{"compound": "Na4Br3Cl", "space_group": "Pm-3m, no. 221", "method": "PET-MAD-S 1.6 (machine-learned potential)", "remark": "without LO-TO splitting", "highest zone-center phonon frequency [cm⁻¹]": 174}
{"compound": "TaNbO5", "space_group": "I4mm", "system": "at 2 GPa", "method": "PBE", "change in volume [%]": -1.420}
{"compound": "SnGe", "space_group": "P6_3/mmc, no. 194", "method": "PBE", "lattice constant a [Å]": 4.114, "lattice constant c [Å]": 6.865, "density [g/cm³]": 6.315, "mean distance to the nearest neighbour [Å]": 2.930}
{"compound": "ScTaO4", "space_group": "P-4m2", "system": "on the lattice of AlTaO4", "method": "GW (G₀W₀@PBE)", "theoretical band gap [eV]": 3.86}
{"compound": "BaSrZr2O6", "space_group": "Imm2, no. 44", "system": "pressurized to 4 GPa", "method": "LDA", "theoretical band gap [eV]": 3.47}
{"compound": "HfMoN2", "space_group": "Imm2, no. 44", "method": "PBE", "formation energy [eV per atom]": -0.92}
{"compound": "ZrPtSi2", "space_group": "Pmn21", "method": "PBEsol", "volume [Å³ per atom]": 15.5}
{"compound": "corundum-type V2O3", "space_group": "R-3c", "method": "r²SCAN+rVV10", "remark": "doubtful: it includes the strain energy of another functional's geometry", "formation energy [eV per atom]": -2.68, "observed": "formation enthalpy = -1219 kJ/mol, or -2.526 eV/atom (298 K, Kubaschewski thermochemical tables)"}
{"compound": "Mn3Pt", "space_group": "P-4m2, no. 115", "system": "(001) plane strained biaxially by -2.25%", "method": "PBEsol", "lattice constant a [Å]": 3.578, "lattice constant c [Å]": 3.832, "density [g/cm³]": 12.19, "mean distance to the nearest neighbour [Å]": 2.532, "shortest distance from Mn to its first shell of neighbours [Å]": 2.530, "longest distance from Mn to its first shell of neighbours [Å]": 2.679}
{"compound": "GeSiO4", "space_group": "F-43m, no. 216", "method": "PBEsol", "mean electron effective mass [electron masses]": 0.48}
{"compound": "VReS4", "system": "isolated sheet, +4.5% uniaxial strain along the shortest lattice vector, other dimensions fixed", "method": "HSE06", "electron affinity [eV]": 4.82}
{"compound": "Cr11Mn4Ge5", "space_group": "R-3m, no. 166", "method": "PBE", "formation energy [eV per atom]": 0.09}